First-principles data

Mg3ZnO4 [Pmm2], N substituting for O (site 4 of 4), 1 in 16
functional: PW91
remark: doubtful: it includes the strain energy of another functional's geometry
substitution energy E_sub: 5.11 eV

GeSb2Se2Te2 [No. 160], 2D sheet, 1 layer
functional: optB88-vdW
remark: doubtful
electron affinity (EA): 4.84 eV

ZnSnO3 [No. 12], (001) slab, 15.3 Å film
functional: DFT (PBE)
surface energy per unit area: 0.78 J/m²

WSTe [P-3m1], sheet, 1 layer
functional: HSE06@PBE
remark: doubtful
electron affinity (EA): 4.14 eV

YAuSn [P63mc], neutral Au vacancy, 36-atom cell, from the pure elements
functional: MACE-MPA-0 (machine-learned potential)
formation energy: 1.64 eV

Ta2GaAg5 [No. 115]
functional: MACE-MPA-0 (machine-learned potential)
V/N: 17.2 Å³ per atom

1T'-MoTe2, 2D sheet, 1 layer
functional: DFT (r2SCAN)
remark: doubtful: it includes the strain energy of another functional's geometry
E_f: -0.27 eV atom⁻¹

Ga [No. 64], (010) slab, 15.3 Å film
functional: DFT (PBEsol)
surface energy per unit area: 1.02 J/m²
measured: Ga (Cmce): mean surface energy 0.77 J/m² (293 K)

Sn2SiGeS8, 2D sheet
functional: PBEsol+D3(BJ)
computed E_gap: 0.68 eV

YAlO3 [No. 155]
functional: DFT (PBE)
remark: doubtful: it includes the strain energy of another functional's geometry
E_f: -3.08 eV atom⁻¹
measured: YAlO3 (perovskite, Pnma): formation enthalpy -1813.4 kJ/mol (298 K)

TiMoN2 [No. 164], (10-10) slab, 9.7 Å film
functional: DFT (LDA)
surface energy per unit area: 2.44 J/m²

W3Ru3Al2Si [P-6]
functional: DFT (PBE)
ρ_calc: 11.64 g/cc
average nearest-neighbour interatomic distance: 2.469 Å
cell length a: 6.183 Å
unit cell dimension c: 4.038 Å
average bond length from Si to its 3 closest atoms: 2.313 Å
average bond length from Al to its 3 closest atoms: 2.467 Å

Nb3W2C2N3 [No. 156], neutral C vacancy (site 1 of 2), 40-atom cell, from the pure elements
functional: vdW-DF
remark: doubtful: it includes the strain energy of another functional's geometry
formation energy: 3.06 eV

LiSi2N3 [Cmc21], (110) surface, 9.1 Å film
functional: HSE06@PBE
computed direct gap Eg,dir: 5.239 eV

Rb12IClBr10 [No. 12]
functional: DFT (r2SCAN)
E_f: -2.05 eV atom⁻¹

AlB2-type NbB2 [No. 191], Mo on the Nb site, 1 in 8
functional: r2SCAN+D3(BJ)-ATM
density of states within about 0.4 eV of the Fermi energy: 0.311 states/eV per atom

ZrTiN2 [No. 123], (110) slab, 6.6 Å film
functional: DFT (PBEsol)
average nearest-neighbour interatomic distance: 2.135 Å
vertical distance between the film's topmost and bottommost nuclei: 4.581 Å
shortest interatomic distance: 1.999 Å

B2 GdZn
functional: DFT (PBEsol)
density of states within about 0.2 eV of the Fermi energy: 0.936 states/eV per atom
avg. Fermi velocity vF: 3.403 10⁵ m/s
near-EF spin polarization: 12.14 %
largest local magnetic moment (spin contribution): 6.940 μB

NaLiTaNbO6 [No. 146], neutral Nb-on-Na antisite, 40-atom cell
functional: DFT (PBEsol)
net spin magnetization integrated over the cell: 2 μB

Ni2In3 [No. 164], (10-10) slab, 11.3 Å film
functional: DFT (LDA)
density of states within about 0.2 eV of the Fermi energy: 0.489 states/eV per atom

HfTiZr2Nb2N6 [Amm2]
functional: revPBE
E_f: -1.55 eV atom⁻¹

Ba2TiSnO6 [No. 225]
functional: DFT (LDA)
cell length a: 8.015 Å

NbTaMo2 [No. 225], (110) slab, 6.8 Å film
functional: WC
computed E_gap: 0.00 eV

t-HfO2, (100) slab, 5.3 Å film
functional: HSE06@PBE
computed E_gap: 4.21 eV
measured: bulk HfO2 (P21/c): band gap 5.9 eV